At the BEEF-vdW level, hcp hafnium metal in P6$_3$/mmc shows an isotropic shear modulus of 58.0 GPa, an isotropic Young's modulus of 148 GPa, an isotropic Poisson's ratio of 0.279, an elastic constant C11 of 189 GPa, an elastic constant C12 of 74.2 GPa and an elastic constant C13 of 69.7 GPa. In experiments on it, the shear modulus is 55.8 GPa (single crystal, Hill average of measured single-crystal constants), the Young's modulus is 138 GPa (hcp), the Poisson's ratio is 0.26 (293 K), the C11 is 181 GPa (hcp, single crystal), the C12 is 77.2 GPa (α, hcp, single crystal, 298 K, adiabatic) and the C13 is 66.1 GPa (hcp, single crystal, 298 K, contains 4.1 mass% Zr).
According to PBE+D3, rock-salt lanthanum monosulphide has an isotropic shear modulus of 41.5 GPa, an isotropic Young's modulus of 108 GPa, an isotropic Poisson's ratio of 0.295, an elastic constant C11 of 217 GPa, an elastic constant C12 of 22.6 GPa and an elastic constant C13 of 22.6 GPa.
According to MS2, chalcopyrite cadmium germanium diarsenide has an isotropic shear modulus of 30.8 GPa, an isotropic Young's modulus of 79.2 GPa, an isotropic Poisson's ratio of 0.286, an elastic constant C11 of 92.1 GPa, an elastic constant C12 of 47.5 GPa and an elastic constant C13 of 48.9 GPa. Measurements on it find a shear modulus of 29.5 GPa, a Young's modulus of 74 GPa, a Poisson's ratio of 0.315, a C11 of 98 GPa (single crystal), a C12 of 59.6 GPa (chalcopyrite, single crystal, 290 K, ultrasonic wave velocity) and a C13 of 59.7 GPa (chalcopyrite, single crystal, 290 K, ultrasonic wave velocity).
According to revTPSS, osmium (Os) in P6$_3$/mmc has an isotropic shear modulus of 290 GPa, an isotropic Young's modulus of 714 GPa, an isotropic Poisson's ratio of 0.231, an elastic constant C11 of 813 GPa, an elastic constant C12 of 248 GPa and an elastic constant C13 of 237 GPa. Experimentally, it has a shear modulus of 275.2 GPa (single crystal, Hill average of measured single-crystal constants), a Young's modulus of 620 GPa (hexagonal, 298 K), a Poisson's ratio of 0.25 (hcp, 298 K, annealed), a C11 of 749.5 GPa (single crystal, 300 K), a C12 of 229.9 GPa (single crystal, 300 K) and a C13 of 217.8 GPa (single crystal, 300 K).
At the B3LYP level, α-elemental tin in Fd$\bar{3}$m shows an isotropic shear modulus of 25.6 GPa, an isotropic Young's modulus of 62.2 GPa, an isotropic Poisson's ratio of 0.214, an elastic constant C11 of 60.8 GPa, an elastic constant C12 of 24.0 GPa and an elastic constant C13 of 24.0 GPa. In experiments on it, the C11 is 69 GPa (gray tin, 300 K) and the C12 is 29 GPa (diamond). In experiments on Sn (I41/amd), the Young's modulus is 44.3 GPa (298 K). In experiments on Sn (beta (white tin), I41/amd), the Poisson's ratio is 0.33. In experiments on Sn (tetragonal, I41/amd), the shear modulus is 18.4 GPa.
At the BEEF-vdW level, CaFeSi$_2$O$_6$ hedenbergite shows an isotropic shear modulus of 46.9 GPa, an isotropic Young's modulus of 121 GPa, an isotropic Poisson's ratio of 0.292, an elastic constant C11 of 195 GPa, an elastic constant C12 of 77.2 GPa and an elastic constant C13 of 59.0 GPa. In the lab, it shows a shear modulus of 61 GPa (hedenbergite).
According to revPBE+D3, B2 YMg has an isotropic shear modulus of 23.0 GPa, an isotropic Young's modulus of 58.3 GPa, an isotropic Poisson's ratio of 0.269, an elastic constant C11 of 53.6 GPa, an elastic constant C12 of 36.2 GPa and an elastic constant C13 of 36.2 GPa. Experiment gives it a shear modulus of 26.8 GPa (Voigt average from measured stiffnesses), a C11 of 53.3 GPa and a C12 of 36.4 GPa.
According to vdW-DF2, cobalt triphosphide skutterudite has an isotropic shear modulus of 101 GPa, an isotropic Young's modulus of 231 GPa, an isotropic Poisson's ratio of 0.148, an elastic constant C11 of 252 GPa, an elastic constant C12 of 38.1 GPa and an elastic constant C13 of 38.1 GPa.
According to DFT (r2SCAN), chalcopyrite zinc tin diarsenide in I$\bar{4}$2d has an isotropic shear modulus of 35.4 GPa, an isotropic Young's modulus of 89.4 GPa, an isotropic Poisson's ratio of 0.261, an elastic constant C11 of 93.1 GPa, an elastic constant C12 of 46.5 GPa and an elastic constant C13 of 46.7 GPa. Experiment gives it a Young's modulus of 97.7 GPa.
At the DFT (r2SCAN) level, yttrium gallium garnet (YGG) shows an isotropic shear modulus of 89.0 GPa, an isotropic Young's modulus of 228 GPa, an isotropic Poisson's ratio of 0.282, an elastic constant C11 of 285 GPa, an elastic constant C12 of 118 GPa and an elastic constant C13 of 118 GPa. Measurements on it find a shear modulus of 92 GPa (garnet, single crystal, average from measured elastic constants, Brillouin scattering), a Young's modulus of 235 GPa (garnet, single crystal, average from measured elastic constants, Brillouin scattering), a Poisson's ratio of 0.28 (garnet, single crystal, average from measured elastic constants, Brillouin scattering), a C11 of 290.3 GPa (garnet, single crystal, 300 K) and a C12 of 117.3 GPa (ultrasonic velocities).
At the HSEsol level, cubic aluminum monophosphide shows an isotropic shear modulus of 50.4 GPa, an isotropic Young's modulus of 128 GPa, an isotropic Poisson's ratio of 0.270, an elastic constant C11 of 139 GPa, an elastic constant C12 of 70.2 GPa and an elastic constant C13 of 70.2 GPa.
At the revPBE level, CdSb-type zinc monoantimonide shows an isotropic shear modulus of 26.7 GPa, an isotropic Young's modulus of 66.3 GPa, an isotropic Poisson's ratio of 0.243, an elastic constant C11 of 73.5 GPa, an elastic constant C12 of 26.8 GPa and an elastic constant C13 of 25.9 GPa. Experiment gives it a shear modulus of 32.16 GPa (single crystal, 300 K, Hill average of ultrasonic elastic constants), a Young's modulus of 80.6 GPa (single crystal, 300 K, Hill average of ultrasonic elastic constants) and a Poisson's ratio of 0.253 (single crystal, 300 K, Hill average of ultrasonic elastic constants).
At the vdW-DF2 level, lanthanum hexaboride (LaB$_6$) in Pm$\bar{3}$m shows an isotropic shear modulus of 126 GPa, an isotropic Young's modulus of 301 GPa, an isotropic Poisson's ratio of 0.196, an elastic constant C11 of 437 GPa, an elastic constant C12 of 28.6 GPa and an elastic constant C13 of 28.6 GPa. Experimentally, it has a Young's modulus of 479 GPa (CaB6 type), a Poisson's ratio of 0.2, a C11 of 474 GPa (single crystal, 200 K, ultrasonic) and a C12 of 18 GPa (single crystal, 200 K, ultrasonic).
At the r2SCAN+D4 level, zircon-type lutetium(III) phosphate in I4$_1$/amd shows an isotropic shear modulus of 76.8 GPa, an isotropic Young's modulus of 200 GPa, an isotropic Poisson's ratio of 0.300, an elastic constant C11 of 314 GPa, an elastic constant C12 of 33.8 GPa and an elastic constant C13 of 109 GPa. Measurements on LuPO4 (I41/amd) find a shear modulus of 73.3 GPa (Hill average of elastic constants measured by Brillouin scattering), a Young's modulus of 192.1 GPa (Hill average of elastic constants measured by Brillouin scattering), a Poisson's ratio of 0.31 (Hill average of elastic constants measured by Brillouin scattering), a C11 of 320 GPa (Brillouin scattering), a C12 of 36 GPa (Brillouin scattering) and a C13 of 115 GPa (Brillouin scattering).
According to HSE06+D3, Be3Mn4Si3O12S in P-43n (remark: D3 may have made this false) has an isotropic shear modulus of 47.2 GPa, an isotropic Young's modulus of 126 GPa, an isotropic Poisson's ratio of 0.336, an elastic constant C11 of 178 GPa, an elastic constant C12 of 104 GPa and an elastic constant C13 of 104 GPa.
At the HSEsol level, ZB indium monophosphide shows an isotropic shear modulus of 36.6 GPa, an isotropic Young's modulus of 94.3 GPa, an isotropic Poisson's ratio of 0.288, an elastic constant C11 of 106 GPa, an elastic constant C12 of 58.2 GPa and an elastic constant C13 of 58.2 GPa. In the lab, InP (F-43m) shows a shear modulus of 33 GPa, a Young's modulus of 92 GPa (zincblende, single crystal, 300 K, any direction within (111) plane, derived from measured elastic constants, ultrasound velocity), a Poisson's ratio of 0.369 (zincblende, single crystal, 300 K, stress and transverse strain within {111} plane, from measured elastic constants, ultrasonic wave velocities), a C11 of 102 GPa (cubic, single crystal, 298 K) and a C12 of 56.1 GPa (zincblende, 300 K).
According to vdW-DF3-opt2, langasite-type calcium tantalum gallium silicate has an isotropic shear modulus of 37.5 GPa, an isotropic Young's modulus of 101 GPa, an isotropic Poisson's ratio of 0.345, an elastic constant C11 of 153 GPa, an elastic constant C12 of 75.9 GPa and an elastic constant C13 of 78.1 GPa. In the lab, it shows a C11 of 152 GPa (langasite type, single crystal, 298 K, resonance-antiresonance), a C12 of 75.2 GPa (impedance and pulse-echo) and a C13 of 85.5 GPa (impedance and pulse-echo).
At the vdW-DF3-opt2 level, CuAl2-type Zr$_2$Ni shows an isotropic shear modulus of 22.1 GPa, an isotropic Young's modulus of 62.7 GPa, an isotropic Poisson's ratio of 0.418, an elastic constant C11 of 172 GPa, an elastic constant C12 of 130 GPa and an elastic constant C13 of 94.1 GPa. Experimentally, it has a C11 of 159 GPa (CuAl2 (C16) type), a C12 of 128.2 GPa (single crystal, 293 K) and a C13 of 85.7 GPa (single crystal, 293 K). Experimentally, Zr2Ni (I4/mcm) has a Young's modulus of 76.82 GPa (polycrystal, film, nanoindentation).
According to r2SCAN+D4, CaB$_3$O$_3$(OH)$_5$·4H$_2$O in P2$_1$/c has an isotropic shear modulus of 14.2 GPa, an isotropic Young's modulus of 37.2 GPa, an isotropic Poisson's ratio of 0.311, an elastic constant C11 of 58.4 GPa, an elastic constant C12 of 17.6 GPa and an elastic constant C13 of 23.0 GPa.
At the hybrid DFT (HSE06) level, pyrite-type manganese disulphide shows an isotropic shear modulus of 36.7 GPa, an isotropic Young's modulus of 92.8 GPa, an isotropic Poisson's ratio of 0.266, an elastic constant C11 of 118 GPa, an elastic constant C12 of 40.2 GPa and an elastic constant C13 of 40.2 GPa.
At the revPBE level, filled skutterudite CeOs$_4$P$_{12}$ shows an isotropic shear modulus of 118 GPa, an isotropic Young's modulus of 287 GPa, an isotropic Poisson's ratio of 0.219, an elastic constant C11 of 332 GPa, an elastic constant C12 of 89.8 GPa and an elastic constant C13 of 89.8 GPa.
According to vdW-DF3-opt2, B2 RuAl in Pm-3m has an isotropic shear modulus of 109 GPa, an isotropic Young's modulus of 280 GPa, an isotropic Poisson's ratio of 0.282, an elastic constant C11 of 330 GPa, an elastic constant C12 of 155 GPa and an elastic constant C13 of 155 GPa. Measurements on it find a shear modulus of 106 GPa (polycrystal, experimental column of Table 8), a Young's modulus of 267 GPa (B2) and a Poisson's ratio of 0.28 (polycrystal, experimental column of Table 8).
According to revPBE, scheelite-type barium tungsten oxide in I4$_1$/a has an isotropic shear modulus of 20.7 GPa, an isotropic Young's modulus of 54.2 GPa, an isotropic Poisson's ratio of 0.310, an elastic constant C11 of 78.2 GPa, an elastic constant C12 of 37.5 GPa and an elastic constant C13 of 33.0 GPa.
According to vdW-DF-cx, dolomite CaMg(CO3)2 in R-3 has an isotropic shear modulus of 45.8 GPa, an isotropic Young's modulus of 118 GPa, an isotropic Poisson's ratio of 0.288, an elastic constant C11 of 200 GPa, an elastic constant C12 of 66.7 GPa and an elastic constant C13 of 57.9 GPa. Experiment gives CaMg(CO3)2 (R-3) a shear modulus of 45.72 GPa (trigonal, 298 K, Hill average of single-crystal stiffnesses, ultrasonic pulse), a Young's modulus of 116.6 GPa (dolomite), a Poisson's ratio of 0.295 (dolomite), a C11 of 206 GPa (Brillouin scattering), a C12 of 71 GPa (dolomite) and a C13 of 57.4 GPa (dolomite).
According to vdW-DF3-opt2, orthorhombic chromium monoarsenide has an isotropic shear modulus of 74.3 GPa, an isotropic Young's modulus of 177 GPa, an isotropic Poisson's ratio of 0.192, an elastic constant C11 of 185 GPa, an elastic constant C12 of 69.8 GPa and an elastic constant C13 of 65.0 GPa.
At the DFT (LDA) level, calcium subnitride (Ca$_2$N) in R$\bar{3}$m shows an isotropic shear modulus of 16.8 GPa, an isotropic Young's modulus of 44.1 GPa, an isotropic Poisson's ratio of 0.312, an elastic constant C11 of 112 GPa, an elastic constant C12 of 31.7 GPa and an elastic constant C13 of 7.3 GPa.
According to SCAN, zinc-blende cadmium(II) sulfide in F$\bar{4}$3m has an isotropic shear modulus of 17.7 GPa, an isotropic Young's modulus of 48.4 GPa, an isotropic Poisson's ratio of 0.369, an elastic constant C11 of 74.2 GPa, an elastic constant C12 of 55.2 GPa and an elastic constant C13 of 55.2 GPa. Experiment gives CdS (P63mc) a Young's modulus of 45 GPa and a Poisson's ratio of 0.364 (isotropic average of measured elastic constants). Experiment gives CdS (hexagonal, P63mc) a shear modulus of 15 GPa (293 K, polycrystal average from single-crystal data).
At the optB86b-vdW level, Bi2Ga4O9 in Pbam shows an isotropic shear modulus of 51.3 GPa, an isotropic Young's modulus of 130 GPa, an isotropic Poisson's ratio of 0.268, an elastic constant C11 of 123 GPa, an elastic constant C12 of 70.2 GPa and an elastic constant C13 of 55.6 GPa.
At the DFT (r2SCAN) level, hcp elemental terbium in P6$_3$/mmc shows an isotropic shear modulus of 27.6 GPa, an isotropic Young's modulus of 67.5 GPa, an isotropic Poisson's ratio of 0.221, an elastic constant C11 of 80.6 GPa, an elastic constant C12 of 27.0 GPa and an elastic constant C13 of 16.1 GPa. As measured, Tb (P63/mmc) has a shear modulus of 22.1 GPa (α, 298 K), a Young's modulus of 57.5 GPa (hcp), a Poisson's ratio of 0.261, a C11 of 69.2 GPa (single crystal), a C12 of 24.32 GPa (single crystal, 295 K, ultrasonic pulse superposition) and a C13 of 21.79 GPa (α, close-packed hexagonal, single crystal, 300 K).
At the PBE+U level, andradite (Ca$_3$Fe$_2$Si$_3$O$_{12}$) shows an isotropic shear modulus of 76.5 GPa, an isotropic Young's modulus of 193 GPa, an isotropic Poisson's ratio of 0.263, an elastic constant C11 of 247 GPa, an elastic constant C12 of 80.6 GPa and an elastic constant C13 of 80.6 GPa. As measured, Ca3Fe2Si3O12 (Ia-3d) has a shear modulus of 90 GPa (andradite, garnet, single crystal, 298 K, 96 mol% andradite), a C11 of 289 GPa (andradite, garnet, single crystal, 298 K, 96 mol% andradite) and a C12 of 92 GPa (andradite, garnet, single crystal, 298 K, 96 mol% andradite).
According to DFT-PBE, cubic CsPbCl3 in Pm-3m has an isotropic shear modulus of 9.32 GPa, an isotropic Young's modulus of 24.5 GPa, an isotropic Poisson's ratio of 0.312, an elastic constant C11 of 48.8 GPa, an elastic constant C12 of 8.1 GPa and an elastic constant C13 of 8.1 GPa. Experimentally, it has a shear modulus of 5.67 GPa (cubic perovskite, 323 K, Hill average of single-crystal constants, pulse ultrasonic elastic constants) and a Poisson's ratio of 0.373 (cubic perovskite, single crystal, 323 K, isotropic Hill average from single-crystal elastic constants, ultrasonic pulse).
At the DFT (LDA) level, hafnium nickel stannide half-Heusler shows an isotropic shear modulus of 88.5 GPa, an isotropic Young's modulus of 222 GPa, an isotropic Poisson's ratio of 0.254, an elastic constant C11 of 281 GPa, an elastic constant C12 of 84.9 GPa and an elastic constant C13 of 84.9 GPa. As measured, it has a shear modulus of 65.9 GPa (half-Heusler, isotropic polycrystal, printed as c44, RUS), a Young's modulus of 161.1 GPa (half-Heusler, polycrystal, hot-pressed, RUS) and a Poisson's ratio of 0.223 (half-Heusler, polycrystal, hot-pressed).